DFT results

* GaAsO3 [R-3, No. 148]: DD-r2SCANH with spin-orbit coupling calculated band-gap energy 6.1 eV
* HfIBr2 [Amm2, No. 38]: HSEsol calculated band-gap energy 0.8 eV
* Li13N3S2 [Amm2, No. 38]: HSE06 calculated band-gap energy 2.4 eV
* Fe3Pd2Pt [Pmmm, No. 47]: r²SCAN calculated band-gap energy 0.0 eV
* CaRhF6 [R-3, No. 148]: HSE06 calculated band-gap energy 2.2 eV
* SrTiN2 [P4/nmm, No. 129]: HSE06 calculated band-gap energy 2.0 eV [expt.: band gap 1.63 eV (polycrystal, optical absorption edge)]
* C14 HfMn2 [P63/mmc]: PBE calculated band-gap energy 0.0 eV
* AgGaSiTe4 [I-4, No. 82]: r²SCAN calculated band-gap energy 0.5 eV
* NaSbO2 [C2/c, No. 15]: r2SCAN+rVV10 calculated band-gap energy 1.6 eV
* MoCrCo2B6 [Amm2, No. 38]: PBE calculated band-gap energy 0.0 eV
* Cs2PbCl6 [Fm-3m, No. 225]: HSE06 calculated band-gap energy 2.4 eV
* Mn2CoH7 [Imm2, No. 44]: r²SCAN calculated band-gap energy 1.4 eV